Calculations on rhombohedral BiPd2As (R-3m, No. 166) with DFT-r2SCAN yield an unscreened Drude plasma frequency ħω_p of 5.67 eV, a lowest principal unscreened plasma frequency of 5.34 eV, a lowest plasmon energy ħω_pl of 9.97 eV, a −ε1/ε2 at 633 nm of 0.60, a solar-weighted absorptance of an optically thick sample of 35 % and a T_lum (film thickness 10 nm) of 24 %.
With DFT-r2SCAN, we obtain for NiRh3Ge (Cmcm) a principal component of the electric field gradient at the nickel site of 0.33 ×10²¹ V/m², a Ni quadrupolar asymmetry parameter ηQ of 0.97, a Ni quadrupolar coupling constant CQ (absolute value) of 1.30 MHz, a highest nuclear quadrupole resonance frequency of nickel of 0.743 MHz, a principal component of the electric field gradient at the germanium site of -2.15 ×10²¹ V/m² and a Ge quadrupolar asymmetry parameter ηQ of 0.98.
In the lab, CrN (Fm-3m) shows a volume of 8.92 Å³/atom (diffraction). With DFT-r2SCAN, we obtain for orthorhombic CrN (Pmmn, No. 59) a mean atomic volume of 11 Å^3/atom.
With DFT-r2SCAN, we obtain for NaAg2Be2F7 (R32) an n-type DOS effective mass of 0.82 mₑ, a NC (300 K) of 1.9e+19 cm^-3, an effective mass of a hole (m*h) of 23 mₑ, a mh* (DOS) of 23 mₑ, an effective density of states at the valence band edge at 300 K of 2.8e+21 cm^-3 and an energy separation between the two highest valence bands of 0.00 eV.
With DFT-r2SCAN, we obtain for orthorhombic RuNd3O7 (Amm2, No. 38) a bulk/shear modulus ratio of 1.88, a longitudinal speed of sound of 5.36 km/s, a transverse speed of sound of 2.99 km/s, a Debye velocity of 3.33 km/s, a Debye temp. of 412 K and an amorphous limit of the lattice thermal conductivity of 1.1 W/mK.
Calculations on SiBrCl (Cc) with DFT-HSE06 yield a computed lowest direct bandgap of 2.71 eV and a computed E_gap with SO coupling of 2.71 eV.
With r2SCAN+rVV10, we obtain for Ag2PtBr8 (C2/m) a hole mass 8° off the bc-plane normal of 1.8 mₑ, a m*h,b of 2.5 mₑ and a mh at 8° to [001] of 6.6 mₑ.
Calculations on orthorhombic CoMoP (Pnma, No. 62) with DFT-r2SCAN yield a Mo 4d partial density of states at the Fermi level per eV per Mo atom of 0.58, a Co 3d partial density of states at the Fermi level per eV per Co atom of 0.38 and a P 3p partial density of states at the Fermi level per eV per P atom of 0.049.
Calculations on RbPtNp2S4 (Cmcm) with DFT-r2SCAN yield a principal component of the electric field gradient at the rubidium site of -1.94 ×10²¹ V/m², a Rb quadrupolar asymmetry parameter ηQ of 0.11, a Rb quadrupolar coupling constant CQ (absolute value) of 6.27 MHz and a highest nuclear quadrupole resonance frequency of rubidium of 3.14 MHz.
With r2SCAN+rVV10 shifted to the HSE06 gap, we obtain for K2Li2UTe4 (C2/m) a refractive index extrapolated to infinite wavelength of 2.35, an electronic part of the relative permittivity (εel) of 5.54, a refractive index at 589 nm of 2.66, a long-wavelength birefringence of 0.103, an optical birefringence at 589 nm of 0.215 and a lowest photon energy with direct absorption coefficient α_dir ≥ 1 μm⁻¹ of 2.09 eV.
Calculations on CrMoO4 (Cmmm) with r2SCAN+U yield a conduction-band effective mass of 0.61 mₑ.
With DFT-r2SCAN, we obtain for triclinic Nb3Ca13Si8O36 (P1, No. 1) an avg. Bader vol. (Ca) of 12.0 Å^3, an avg. Bader vol. (Nb) of 9.9 Å^3, an avg. Bader vol. (Si) of 2.8 Å^3 and an avg. Bader vol. (O) of 15.8 Å^3.